Simulation summary

With r²SCAN, we obtain for Cs4AgAuO [P21/m] a theoretical least direct gap of 1.65 eV and a theoretical band gap with spin-orbit coupling of 1.52 eV.

Calculations on Cu2FeGeS4 [I-4] with HSE06 yield a theoretical least direct gap of 1.93 eV.

Calculations on GdNbO4 [P2/c] with HSE06 yield a theoretical least direct gap of 5.29 eV. Measurements on GdNbO4 (C2/c) find an optical gap of 4.93 eV (from a fit that allows for excitons, at an unstated temperature, by diffuse reflectance, on a powder).

With HSE06, we obtain for Au2CuFrS2 [C2/m] a theoretical least direct gap of 2.60 eV, a theoretical band gap with spin-orbit coupling of 1.99 eV and a theoretical least direct gap with spin-orbit coupling of 2.48 eV.

Calculations on Cu2O4Zn [P-1] with HSE06 yield a theoretical least direct gap of 1.94 eV and a theoretical band gap with spin-orbit coupling of 1.77 eV.

Calculations on MgO4ScV [C2/m] with HSE06 yield a theoretical least direct gap of 3.12 eV.

Calculations on CrNiO4Zn [Imma] with HSE06 yield a theoretical least direct gap of 0.51 eV.

Calculations on B8Nd2O15 [P2/c] with HSE06 (remark: 4f levels left out) yield a theoretical least direct gap of 7.01 eV.